Crystal & Symmetry & Theory & Atomic volume [Å^3/atom] & lab value \\
\hline
VCa$_3$N$_3$ & Cmcm, No. 63 & PET-OMat-S (machine-learned potential) & 16.1 & volume = 16.04 Å³/atom (diffraction) \\